First-principles data

an optimally tuned hybrid with spin-orbit coupling gives Sn3O4F4 in C2/c a calculated band gap of 5.16 eV. HSEsol predicts that Ba23AgW7TcO48 in F-43m has a calculated band gap of 1.89 eV. hybrid DFT (HSE06) predicts that petedunnite (CaZnSi2O6) has a calculated band gap of 6.18 eV. DFT (r2SCAN) predicts that Pd2Pt2Cu in R-3m has a calculated band gap of 0.00 eV. hybrid DFT (HSE06) predicts that BiGeTe3 in P-31m has a calculated band gap of 0.75 eV. DFT (r2SCAN) gives NaTa2Si4N8 in Pnnm a calculated band gap of 0.00 eV. hybrid DFT (HSE06) gives takedaite (calcium orthoborate) a calculated band gap of 6.75 eV. hybrid DFT (HSE06) gives Li2SnBr6 in P42/mnm a calculated band gap of 2.33 eV. HSEsol predicts that LaTiSbO6 in P-1 has a calculated band gap of 4.64 eV. hybrid DFT (HSE06) predicts that ZnO in Pm-3n has a calculated band gap of 2.68 eV. Experiment gives ZnO (phase not stated) a band gap of 3.35 eV (bulk literature value). hybrid DFT (HSE06) predicts that CuMg3AlTe5 in P21 has a calculated band gap of 2.73 eV. hybrid DFT (HSE06) predicts that MgCN2 in R-3m has a calculated band gap of 5.08 eV. r2SCAN+rVV10 gives InAl2Sb3 in P63mc a calculated band gap of 1.04 eV. hybrid DFT (HSE06) predicts that Zn3N2 (zinc nitride) in P63mc has a calculated band gap of 0.58 eV. In the lab, Zn3N2 (cubic, Ia-3) shows a band gap of 1.23 eV (film). r2SCAN+rVV10 predicts that Cs2Cd3S4 in Ibam has a calculated band gap of 2.39 eV. r2SCANh predicts that Bi2S3 (bismuth sulfide) in R-3m has a calculated band gap of 1.67 eV. In experiments on Bi2S3 (orthorhombic, Pnma), the band gap is 1.3 eV.